First-principles data

With r²SCAN, we obtain for LiPb24O48 [P-4] (no spin) an atomic volume of 14.0 Å³/atom.
Calculations on Ni in an interstitial position (Ni_i) in Sc3PS2 [Immm, No. 71] with r²SCAN yield a binding energy of an extra nickel atom to the host lattice of -1.04 eV, a volume occupied by a single inserted Ni atom of 10.8 Å3 and a change in total magnetic moment of the cell on adding one Ni atom of 0.00 μB.
In experiments on NiB (Cmcm), the density is 7.13 g/cm³ (CrB type). With r²SCAN, we obtain for NiB [Cmcm, No. 63] a density of 7.30 g/cc, a signed distance to the hull of all other phases (positive above) of 2 meV/atom, a cohesive energy per atom of 5.64 eV/atom and a density of states at the Fermi level of 0.26 per eV per atom.
With r2SCAN+rVV10, we obtain for Pd3Sn2Sb [Cmcm, No. 63] a ΔHf of -0.49 eV/atom.
With r2SCAN+rVV10, we obtain for BaMgPb [P4/nmm, No. 129] an atomic volume of 33.5 Å³/atom.
With r²SCAN, we obtain for AgZn2O(BO3) [P2_1/c, No. 14] an atomic volume of 13.8 Å³/atom.
With HSE, we obtain for Sm3Bi5O12 [P1, No. 1] an atomic volume of 17.2 Å³/atom.
With r²SCAN, we obtain for Mg7WBe8Si16P32 [I-4, No. 82] a modulus of rigidity of 52 GPa and a Young's modulus of 130 GPa.
With r²SCAN, we obtain for HoP5 [P21/m] a density of 4.39 g/cc.
With HSE, we obtain for La2ZrO5 [Pnma, No. 62] a calculated minimum direct band gap of 5.64 eV and a calculated electronic band gap Eg with SOC included of 5.56 eV.
Calculations on a Mg-on-Si antisite defect (Mg_Si) in alpha-Mg2SiO4 with the study of a defect (r2SCAN, against HSE06's band edges, with one trapped carrier's self-interaction removed) yield an energy of formation of the defect with the Fermi energy at the gap centre, in the growth limit that favours it of 2.38 eV.
With r²SCAN, we obtain for V4Ge2C [Pbam] a density of 6.69 g/cc, a signed distance to the hull of all other phases (positive above) of 47 meV/atom, a cohesive energy per atom of 5.33 eV/atom and a density of states at the Fermi level of 0.59 per eV per atom.
With HSE, we obtain for Ca2AlVO5 [Ima2, No. 46] a calculated minimum direct band gap of 2.83 eV.
Calculations on the (010) surface plane of Sr3P4 [Fdd2, No. 43] with r2SCAN+rVV10 yield an E_vac − E_VBM of 3.39 eV.
Calculations on Zr5BN4 [Cmcm, No. 63] with r²SCAN yield a ΔHf of -1.70 eV/atom.
With r²SCAN, we obtain for the (221) surface plane of V3Te [Pm-3n, No. 223] an electron work function of 3.80 eV.
In the lab, Zn3P2O8 (phase not stated) shows a formation enthalpy of -2892 kJ/mol (298 K). In the lab, Zn3P2O8 (C2/c) shows a volume of 12.80 Å³/atom (diffraction). Calculations on Zn3P2O8 [Cmce, No. 64] with a learned potential, on a structure that the potential relaxed and DFT didn't yield a volume of the MLFF-optimized structure without DFT optimization of 9.97 Å³/atom, an energy of formation ΔEf from a machine-learned interatomic potential at the geometry optimized with that potential rather than DFT of -2.242 eV/atom and a MLIP energy above competing phases (MLIP-relaxed structure, no DFT relaxation) of 62 meV/atom.
Calculations on ordered Ge0.25Si0.75 [P-4m2, No. 115] with HSE yield a calculated minimum direct band gap of 1.20 eV.
With r2SCAN+rVV10, we obtain for Ag2HgGeTe2S2 [Fmm2, No. 42] a net spin moment of 0.00 μB/atom.
Calculations on B in an interstitial position (B_i) in NiIr2 [Immm, No. 71] with r²SCAN yield a binding energy of an extra boron atom to the host lattice of -0.59 eV, a volume occupied by a single inserted B atom of 9.4 Å3 and a change in total magnetic moment of the cell on adding one B atom of 0.41 μB.
Calculations on sulvanite-type Cu3TaSe4 with r²SCAN yield a r2SCAN electronic dielectric constant of 6.80.
Calculations on Sc3AsTe2 [C2/m] with r²SCAN yield an E_surf for the lowest-energy termination of the most easily formed face of 0.50 J/m2 and a Φ (lowest-energy face, lowest-energy termination) of 3.42 eV.
Calculations on Ca3Ga3N5 [P-1, No. 2] with HSE yield a calculated electronic band gap of 2.92 eV.
Calculations on BaGaGe [P6_3/mmc, No. 194] with r²SCAN yield a K0 of 46 GPa.